First-principles data

crystal; space group; system; method; magnetic moment per atom [Bohr magnetons per atom]; lab value
NiAs-type chromium antimonide; -; -; GGA-PBE; 1.39; -
GeNiSi; -; slab cut parallel to the (110) plane, approximately 8 Å thick, with Fe on the outermost Si sites; AM05; 0.52; -
α-iron; -; -; GGA-PBE; 2.19; saturation moment per atom = 2.2 μB (bcc)
rhombohedral CrCl3; R-3; sheet, 2 layers; optB88-vdW; 0.75; -
V2AlGaO6; R3; -; AM05; 0.40; -
IrCo2; P-3m1, #164; (11-20) face, 5.3 Å thick; r²SCAN; 1.55; -
MnNbSi2; P2_1, #4; -; r²SCAN; 0.54; -
FeAg; P4/mmm, #123; -; GGA-PBEsol; 1.41; -